Simulation summary

compound & symmetry & experimental value & theory & result \\
\hline
NiS6F2 & C2/m & - & r²SCAN+rVV10 & principal EFG component Vzz at the Ni site -3.50 ×10²¹ V/m²; Ni quadrupolar asymmetry parameter ηQ 0.10; abs(CQ) for Ni 13.7 MHz; maximum nickel nuclear quadrupole resonance (NQR) frequency 6.87 MHz; principal EFG component Vzz at the F site 9.93 ×10²¹ V/m²; F quadrupolar asymmetry parameter ηQ 0.39 \\
NbWCo & Fddd & - & DFT (r2SCAN) & unscreened Drude ħω_p 2.69 eV; smallest eigenvalue of the unscreened plasma frequency tensor 2.11 eV; energy of the lowest-lying plasmon 21.32 eV; solar-weighted absorptance of an optically thick sample 38 %; T_lum (film thickness 10 nm) 14 %; bandwidth of hyperbolic dispersion 0.00 eV \\
Mg3TiZn8 & P3m1 & - & DFT (r2SCAN) & d ln μ/d ln V of the magnetic moment μ 2.01; hydrostatic bulk modulus 82.8 GPa \\
Y5SbTe4 & I4/mmm & - & r²SCAN+rVV10 & mean imaginary part of the interband dielectric function from 800 to 2500 nm 12 \\
C12H12CuN4O4 & C2/c & - & r²SCAN+rVV10 & average atomic basin volume of copper from Bader analysis 9.6 Å3; average atomic basin volume of carbon from Bader analysis 9.4 Å3; average atomic basin volume of oxygen from Bader analysis 14.9 Å3; average atomic basin volume of nitrogen from Bader analysis 14.6 Å3; average atomic basin volume of hydrogen from Bader analysis 5.2 Å3 \\
Ba2LaF6 & Immm & - & DFT (r2SCAN) & shear modulus 28.4 GPa; E-modulus 74.8 GPa; Poisson ratio (ν) 0.32; density 5.19 g/cm3; hydrostatic bulk modulus 68.2 GPa; universal anisotropy 0.34 \\
Ca2Ni3AlSi4 & P-4m2 & - & DFT (r2SCAN) & nearest-neighbour bond length d(Ni–Si) 2.31 Å; nearest-neighbour bond length d(Al–Si) 2.47 Å; nearest-neighbour bond length d(Ca–Si) 3.01 Å \\
zinc selenite (ZnSeO3) & Pnma & - & GW (G₀W₀@r²SCAN) & theoretical VBM–CBM gap 5.89 eV \\
Ta3H2 & C2/m & - & DFT (r2SCAN) & volume-normalized absorption cross section of a small nanosphere in water (400–700 nm) 13 μm²/μm³; volume-normalized absorption cross section of a small nanosphere in water (700–1350 nm) 5.1 μm²/μm³ \\
RbTlSrCl6 & P-31c & - & r²SCAN+rVV10 shifted to the HSE06 gap & ordinary-ray index of refraction at a wavelength of 589 nm 1.75; refractive index for 589 nm light polarised parallel to the c-axis 1.73 \\
Hf3Mo2Pd & Cmmm & - & DFT (r2SCAN) & interband ε2 at 0.5 eV 83; interband ε2 at 0.75 eV 44; interband ε2 at 1 eV 43; interband ε2 at 1.25 eV 33; interband ε2 at 1.5 eV 24; interband ε2 at 2 eV 17 \\
SrBi7Ti6O24 & P1 & - & hybrid DFT (HSE06) & theoretical minimum direct energy gap 1.17 eV; theoretical band gap with SOC 0.81 eV \\
YbCuAl2 & R-3m & - & DFT (r2SCAN) & optical dielectric constant (real part, 633 nm) -9.2; optical dielectric constant (imaginary part, 633 nm) 16 \\
alpha-cristobalite beryllium difluoride & P4_12_12 & - & DFT (r2SCAN) & in-plane (ab) hole effective mass 7.6 m₀; mh* along c 5.3 m₀ \\
RbPtP & P-6m2 & - & r²SCAN+rVV10 & optical reflectivity R at 450 nm 56 %; optical reflectivity R at 550 nm 60 %; optical reflectivity R at 633 nm 58 %; optical reflectivity R at 650 nm 57 % \\
InCr5Se8 & Cm & - & DFT (r2SCAN) & hole effective density of states (Nv) at room temperature 7e+19 per cm³; energy separation to the next valence band of the same spin 0.08 eV; energy distance to the opposite-spin VBM 0.28 eV \\
ScFe2GaC & Cmcm & - & DFT (r2SCAN) & nearest-neighbour bond length d(Fe–C) 1.79 Å; nearest-neighbour bond length d(Fe–Ga) 2.39 Å; nearest-neighbour bond length d(Sc–C) 2.48 Å \\
Co3Ir & Pm-3m & - & hybrid DFT (HSE06) & theoretical VBM–CBM gap 0.00 eV \\
Sc5MgPt6 & Immm & - & DFT (r2SCAN) & principal EFG component Vzz at the Mg site -0.16 ×10²¹ V/m²; Mg quadrupolar asymmetry parameter ηQ 0.16; abs(CQ) for Mg 0.769 MHz; maximum magnesium nuclear quadrupole resonance (NQR) frequency 0.230 MHz \\
Ca3PdGa3 & C2/m & - & DFT (r2SCAN) & ħω_p 2.68 eV; r.m.s. Fermi speed 3.52 ×10⁵ m/s; ρ0λ product 26.4 ×10⁻¹⁶ Ω m²; plasma frequency along the direction where it is lowest 1.93 eV; highest plasma frequency ωp in any direction 3.43 eV; figure of merit ρλ along the optimal transport axis 17.2 ×10⁻¹⁶ Ω m² \\
Sr3Ru4Ga4 & I-43m & - & DFT (r2SCAN) & Ru 4d electron count per atom (filled states) 7.5; DOS-weighted average of E − EF over occupied Ru 4d states -1.93 eV; Ga 4s electron count per atom (filled states) 1.4; DOS-weighted average of E − EF over occupied Ga 4s states -6.29 eV; Ga 4p electron count per atom (filled states) 2.3; DOS-weighted average of E − EF over occupied Ga 4p states -2.10 eV \\
ScMgZrIn & Pmmm & - & DFT (r2SCAN) & principal EFG component Vzz at the Sc site 2.30 ×10²¹ V/m²; Sc quadrupolar asymmetry parameter ηQ 0.55; abs(CQ) for Sc 12.2 MHz; maximum scandium nuclear quadrupole resonance (NQR) frequency 2.53 MHz; principal EFG component Vzz at the Mg site -1.49 ×10²¹ V/m²; Mg quadrupolar asymmetry parameter ηQ 0.56 \\
NbGeSb & P4/nmm & - & DFT (r2SCAN) & L* value 76; CIE a* -1; colour coordinate b* -3; chroma C* 3 \\
Mn3InSb5 & P6/mmm & - & DFT (r2SCAN) & maximum local spin magnetic moment μ_spin within a sphere 3.18 Bohr magnetons \\
SrCuAuGe2 & I-4m2 & - & DFT (r2SCAN) & ħω_p 5.70 eV; r.m.s. Fermi speed 9.14 ×10⁵ m/s; ρ0λ product 14.0 ×10⁻¹⁶ Ω m²; plasma frequency along the direction where it is lowest 5.14 eV; highest plasma frequency ωp in any direction 6.69 eV; figure of merit ρλ along the optimal transport axis 11.0 ×10⁻¹⁶ Ω m² \\
Ni6Si5 & P2_1/m & - & DFT (r2SCAN) & avg. Bader charge (Ni) -0.47 e; avg. Bader charge (Si) 0.57 e \\
Ra3In2O5Cl2 & I4/mmm & - & DFT (r2SCAN) & electron density-of-states effective mass 0.30 m₀; NC (300 K) 4.1e+18 per cm³; energy offset of the second conduction band from the first 1.06 eV; hole effective mass mp* 0.93 m₀; effective hole mass for density of states calculations 2.4 m₀; hole effective density of states (Nv) at room temperature 9.6e+19 per cm³ \\
Pd6InSb & P4/mmm & - & DFT (r2SCAN) & density of states at the Fermi energy including spin-orbit interaction 0.16 per eV per atom \\
full-Heusler ScPt2Sn & - & volume = 17.28 Å³/atom (diffraction) & DFT (r2SCAN) & cell volume per atom 17.7 Å³/atom \\
Ca2Al2Hf2O9 & Pbcn & - & DFT (r2SCAN) & nearest-neighbour bond length d(Al–O) 1.74 Å; nearest-neighbour bond length d(Hf–O) 2.02 Å; nearest-neighbour bond length d(Ca–O) 2.32 Å \\
LaYAu4 & C2/m & - & DFT (r2SCAN) & formation enthalpy -0.86 eV per atom \\
C13H20O7 & P2_1 & - & r²SCAN+rVV10 & theoretical VBM–CBM gap 4.94 eV \\